Calculated properties

With MS1, we obtain for Mg6SnO8 (space group Fm-3m) a mean atomic volume of 10.4 Å³ per atom.
With OFR2, we obtain for Mg3WAs3 (space group Cmcm) a mean atomic volume of 19.5 Å³ per atom.
Calculations on NbK₃O₄ (space group I4/mmm) with DFT-HSE06 yield a mean atomic volume of 16.2 Å³ per atom.
Experimentally, Cu2ZnSnS4 (I-4) has a volume of 20.02 Å³/atom (293 K, diffraction). With DFT-r2SCAN, we obtain for stannite copper zinc tin sulphide a mean atomic volume of 19.8 Å³ per atom.
With HSE06+D3(BJ), we obtain for As4Se5 (space group P21/m) a mean atomic volume of 25.7 Å³ per atom.
With r2SCAN+D3(BJ), we obtain for Ba3MoO6 (space group C2/m) a mean atomic volume of 16.7 Å³ per atom.
With optPBE-vdW, we obtain for Ga4Sb3As (space group Cm) a mean atomic volume of 28.8 Å³ per atom.
With CAM-B3LYP+SOC, we obtain for Na2HfTeO6 (space group R-3) a mean atomic volume of 11.8 Å³ per atom.
Calculations on BiBa₄AsO₈ (space group Cmmm) (under uniaxial strain of +0.75% in the [100] direction) with DFT-r2SCAN yield a mean atomic volume of 16.8 Å³ per atom.
With DFT-HSE06, we obtain for Cu₂MnSb (space group Fm3̄m) a mean atomic volume of 16.2 Å³ per atom.
Calculations on SrCa2Cd (space group P4mm) with DFT-r2SCAN yield a mean atomic volume of 38.3 Å³ per atom.
With DFT-PBEsol, we obtain for Hg₅Se₄Te (space group R3m) a mean atomic volume of 29.9 Å³ per atom.
Calculations on Cl3F (space group Cmc21) with rVV10 yield a mean atomic volume of 23.3 Å³ per atom.
With DFT-PBEsol, we obtain for AuAg₃TeSe (space group R3) ((0001) in-plane biaxial strain of -1.6%) a mean atomic volume of 22.3 Å³ per atom.
With DFT-r2SCAN, we obtain for Al8NP7 (space group P-4m2) (at 1.5 GPa) a mean atomic volume of 18.6 Å³ per atom.
Calculations on IrAl (space group P4/mmm) with r2SCAN+SOC yield a mean atomic volume of 13.4 Å³ per atom.
With DFT-r2SCAN, we obtain for K₂SeCl₄ (space group I4/mmm) a mean atomic volume of 30.0 Å³ per atom.
With PBEsol+D3, we obtain for InCsO₂ (space group R3̄m) a mean atomic volume of 16.5 Å³ per atom.
With DFT-PBEsol, we obtain for NiPdGe (space group P4/nmm) (under uniaxial strain of -1% in the [001] direction) a mean atomic volume of 13.2 Å³ per atom.
Calculations on SrBaO₄ (space group Pmmn) (superlattice with a 2 + 2 repeat) with MACE-MPA-0 (machine-learned potential) yield a mean atomic volume of 17.3 Å³ per atom.
When unstrained GaS (P63/mmc) is measured, the volume is 21.57 Å³/atom (diffraction). With optB88-vdW, we obtain for β-gallium monosulfide (space group P6₃/mmc) (under uniaxial strain of +1% in the [112̄0] direction) a mean atomic volume of 22.3 Å³ per atom.
Calculations on Al₄AgCa (space group F4̄3m) with DFT-PBEsol yield a mean atomic volume of 19.3 Å³ per atom.
Calculations on Li2HfZn3 (space group P4/mmm) with OFR2 yield a mean atomic volume of 15.0 Å³ per atom.
Calculations on Ca₄Cu₂SbAsBi₂ (space group Cm) with DFT-r2SCAN yield a mean atomic volume of 26.8 Å³ per atom.